Computed values

At the MACE-MPA-0 (machine-learned potential) level, ordered PbZr0.5Hf0.5O3 [P4/mmm] shows an E_f of -2.62 eV atom⁻¹.
At the r2SCAN+rVV10 level, HfPtSe4 [P2/m] (remark: doubtful: it includes the strain energy of another functional's geometry) shows an E_f of -0.91 eV atom⁻¹.
According to DFT-PBE, Mn2AuNiSb2 [P-62m] has a magnetic moment per atom of 1.32 Bohr magnetons per atom.
At the HSE03 level, Ni3AgN [P4/mmm] (in the unit cell of Mn3AgN) shows a calculated energy gap of 0.00 eV.
According to HSE06@PBE, YNbO4 [P21] (-2% isotropic strain within the (001) plane) has a calculated E_g (direct) of 4.939 eV. When unstrained YNbO4 (monoclinic fergusonite, C2/c) is measured, the band gap is 4.55 eV (powder, UV-vis diffuse reflectance).
At the DFT-PBE level, ordered Sn0.25Si0.25Ge0.5 [R3m] (+3% isotropic strain within the (0001) plane) shows a unit cell dimension a of 4.301 angstrom, a lattice parameter c of 20.30 angstrom, a ρ_calc of 4.475 g/cm³, an average nearest-neighbor distance ⟨d_NN⟩ of 2.523 angstrom, a minimum first-shell distance around Si of 2.428 angstrom and a distance from Si to its farthest first-shell neighbor of 2.582 angstrom.
At the DFT-PBEsol level, Ge3N4 [I-43d] (remark: without LO-TO splitting) shows a highest-frequency Γ mode without LO–TO splitting of 834 cm^-1. Experiment gives Ge3N4 (Fd-3m) a highest zone-centre phonon of 854 cm⁻¹ (polycrystal, Raman).
According to SevenNet-0+D3(BJ) (machine-learned potential), cubic perovskite KNbO3 (-1.5% isotropic strain within the (110) plane) has a volume of 12.9 Å³ per atom. When unstrained KNbO3 (P4mm) is measured, the volume is 12.98 Å³/atom (diffraction).
At the PET-MAD-S 1.6 (machine-learned potential) level, rhombohedral GeSe (remark: doubtful: it relaxed to a cell whose proportions differ from the given one's by over 8%; without LO-TO splitting) shows a highest-frequency Γ mode without LO–TO splitting of 173 cm^-1. In experiments on GeSe (gamma, hexagonal layered, P63mc), the highest zone-centre phonon is 269 cm⁻¹ (Raman spectroscopy).
According to PBE+D3(BJ), InTe [P-6m2] (-1.5% isotropic strain within the (0001) plane) has a hole effective mass (harmonic mean over directions) of 0.138 m0, a strain energy of 3.592 meV atom⁻¹ and a direction-averaged in-plane stress σ_ip (positive for tension) of -0.981 GPa. As measured, unstrained InTe (tetragonal, I4/mcm) has a hole mass of 0.26 m_e.
At the MACE-MPA-0 (machine-learned potential) level, TiNi2Al3 [P-3m1] shows a volume of 13.7 Å³ per atom.
At the DFT-PBEsol level, In2B2N3P [P3m1] shows an E_f of -0.03 eV atom⁻¹.
According to DFT (LDA), tetragonal perovskite PbTiO3 (under 8 GPa) has a hole effective mass (harmonic mean over directions) of 0.405 m0.
At the DFT-PBEsol level, spinel In2CdSe4 shows a volume of 26.3 Å³ per atom.
At the SCAN level, Pb2Bi2O5 [P21/c] (remark: doubtful: it includes the strain energy of another functional's geometry) shows an E_f of -1.14 eV atom⁻¹.
According to DFT (r2SCAN), PtAl2 [I4/mmm] (-3% (001) biaxial strain, out-of-plane dimension fixed) has a lowest optical phonon frequency at Γ (imaginary shown as negative) of 192.6 cm^-1.